Q: What does PBEsol give for the (001) surface of LaSbO4 (space group Pbcn) (7.7 Å film)?
A: The CBM depth below vacuum is 4.10 eV.

Q: What does PBEsol+D3 give for the theta-Al₂O₃(100) surface (space group C2/m) (film thickness 17.4 Å)?
A: The calculated lowest direct bandgap is 4.276 eV.
Experimentally, bulk Al2O3 (α, R-3c) has a band gap of 8.8 eV (direct).

Q: What does PBE give for the (10-10) surface of wurtzite GaP (space group P63mc) (10.1 Å film)?
A: The calculated lowest direct bandgap is 1.519 eV.
In the lab, GaP (P63mc) shows a band gap of 2.19 eV (nanostructure, film, 10 K, photoluminescence excitation).

Q: What does PBE0@PBE give for the CaPbTe₂(112̄0) surface (space group R3̄m) (film thickness 4.5 Å)?
A: The CBM depth below vacuum is 2.28 eV.